DFT results

Calculations on scandium iron germanide (ScFeGe) (#189) (collinear AFM, moments changing sign from one (0001) plane to the next) with PBE yield a DOS within ~0.4 eV of E_F of 0.817 states/eV per atom, a highest spin moment of any atom of 2.079 Bohr magnetons and an energy difference E − E(FM start) of -24.12 meV per Fe atom. In experiments on ScFeGe (hexagonal Fe2P-type, P-62m), the ordered moment is 0.53 μB (single crystal, for Fe, 4 K, single-crystal neutron diffraction).

Calculations on Ta₃Pb₃C₄Ge₂ (#156) with rev-vdW-DF2 (remark: doubtful) yield a DOS within ~0.4 eV of E_F of 0.537 states/eV per atom.